With GGA-PBE, we obtain for CaPbTi2O6 (P4mm) (at 7.5 GPa) a unit cell dimension a of 3.859 Å, a lattice constant c of 7.905 Å, a mass density of 6.193 g cm⁻³, an average nearest-neighbor distance of 2.015 Å, a shortest bond length from Ca to its first coordination sphere of 2.474 Å and a maximum distance from Ca to its first-shell neighbors of 2.474 Å.

With GGA-PBE, we obtain for Ge-I (remark: without LO-TO splitting) an ω_max(Γ) of 273 cm^-1. In experiments on it, the highest zone-centre phonon is 300.7 cm⁻¹ (diamond, single crystal, 298 K, Raman scattering).

With MACE-MPA-0 (machine-learned potential), we obtain for PbAl2HfO6 (R32) an E_form of -2.69 eV per atom.

With PET-OMAD-S (machine-learned potential), we obtain for Zr4AlSn (P-6m2) a volume per atom of 20.7 Å³ per atom.

Calculations on BP (P63/mmc) (+1% strain along [1-100], no Poisson relaxation) with rev-vdW-DF2 yield an average nearest-neighbor distance of 1.860 Å, a shortest bond length from P to its first coordination sphere of 1.860 Å and a maximum distance from P to its first-shell neighbors of 1.867 Å.

With r2SCAN+rVV10, we obtain for WMo3SeTe7 (P3m1) (remark: doubtful) an electron effective mass of 0.49 m₀.

Calculations on PdNi3 (Cmmm) (-3.6% biaxial strain parallel to (100)) with MEAM (force field) yield a volume per atom of 11.7 Å³ per atom.

With DFT-LDA, we obtain for rutile GeO2 (P42/mnm) a volume per atom of 9.1 Å³ per atom. Experiment gives it a volume of 9.26 Å³/atom (diffraction).